## Ga2SeTe2(010) surface (space group Cc, #9), t_film = 10.5 Å
HISS results
calculated VBM–CBM gap: 1.66 eV
measured: bulk Ga2SeTe2 (defect zincblende with ordered vacancy planes, F-43m): band gap = 1.22 eV (optical transmission and reflectance)

## LaAgF4(101) surface (space group P4/mmm, #123), t_film = 13.2 Å
hybrid DFT (HSE06) results
E_vac − E_CBM: 2.70 eV

## ScHfTaO6(100) surface (space group P4_2nm, #102), t_film = 9.6 Å
hybrid DFT (HSE06) results
calculated VBM–CBM gap: 5.34 eV

## CdIn2GeN4 (space group I-42m)
DFT (r2SCAN) results
m_e*: 0.06 m_e

## Sc2FePt(110) surface (space group P4/mmm, #123), t_film = 11.2 Å
hybrid DFT (HSE06) results
work function Φ: 3.69 eV

## SrPd4Ag (space group F-43m, #216)
AM05 results
DOS near E_F (about ±0.4 eV): 0.603 states/eV per atom

## VB3 (space group C2/m), C substituting for B (4-fold site), 1 in 18
GAM results
DOS near E_F (about ±0.4 eV): 0.171 states/eV per atom

## Zr3Co2In3 (space group P31m), neutral Zr-on-Co antisite, 24-atom cell, from the pure elements
PET-OMat-S (machine-learned potential) results
formation energy E_f: 2.21 eV

## Pd9ZnBi2 (space group P4/mmm, #123), neutral Pd antisite on the Bi site, 24-atom supercell, elemental reference states
DFT (r2SCAN) results
formation energy E_f: 1.26 eV

## Fe13CoIr2 (space group P4/mmm)
DFT (LDA) results
DOS near E_F (about ±0.4 eV): 1.003 states/eV per atom
spin polarization around the Fermi energy: 1.77 %
maximum spin magnetic moment on a single atom: 2.479 μ_B

## Ba2SrPd(010) surface (space group Immm, #71), t_film = 6.1 Å
rev-vdW-DF2 results
DOS near E_F (about ±0.2 eV): 0.786 states/eV per atom

## Ag5Al, (11-20)-cut slab, around 9 Å thick, {110} surface in the parent cubic setting, substitutional Au on the outermost Ag sites
DFT-PBEsol results
remark: doubtful
DOS near E_F (about ±0.2 eV): 0.377 states/eV per atom